Calculated properties

* MgRuB (Fddd): r²SCAN volume 13.0 Å³/atom
* K2TlFe3O6 (C2): r²SCAN volume 16.0 Å³/atom
* LuY2O4Br (Cmcm): PBEsol volume 16.6 Å³/atom
* NiPdTe (Pnma): r²SCAN volume 16.8 Å³/atom
* γ-sodium ferrite: r2SCAN+U volume 13.9 Å³/atom; vs measured: NaFeO2 (Pna21): volume 13.60 Å³/atom (diffraction)
* sodium hexafluoroniobate(V) (NaNbF6) (Fm-3m): r2SCAN+U volume 18.2 Å³/atom
* monocalcium ferrite (CaFe2O4) (I-4): r2SCAN+U volume 15.2 Å³/atom
* Mn5Cl6 (P-31m): r²SCAN volume 34.1 Å³/atom
* CoSiY (Pnma): r²SCAN volume 16.8 Å³/atom
* O6Re2W (Pbcn): r²SCAN volume 10.6 Å³/atom
* full-Heusler Co2GeMn: r²SCAN volume 11.5 Å³/atom
* CrF6Mn (P-1): r2SCAN+U volume 11.9 Å³/atom
* LiNbO3-type FeInO3 (R3c): HSE06 volume 11.3 Å³/atom; vs measured: FeInO3 (P63/mmc): volume 11.67 Å³/atom (296 K, diffraction)
* BKN2Na2 (I4/mmm): r2SCANh volume 15.1 Å³/atom
* Na2SiSe3 (C2/m): r²SCAN volume 28.8 Å³/atom
* NaRuO3 (Pnna): r²SCAN volume 11.8 Å³/atom
* Fe4Na5O9 (Imm2): r2SCAN+U volume 13.9 Å³/atom
* Cl6DyLiRb2 (I4/m): r2SCAN+rVV10 volume 26.8 Å³/atom
* LiTaNi2Sb2 (I-42d): r²SCAN volume 17.3 Å³/atom
* SrLaCuO4 (I4mm): PBE volume 13.4 Å³/atom
* lithium magnesium nitride (LiMgN) (I-4): r²SCAN volume 10.3 Å³/atom
* lead zinc tungstate (Pb2ZnWO6) (R3): r2SCAN+rVV10 volume 12.8 Å³/atom
* barium tetraborate (BaB4O7) (C2): r²SCAN volume 8.9 Å³/atom
* FeMgRh2 (Fm-3m): r²SCAN volume 13.9 Å³/atom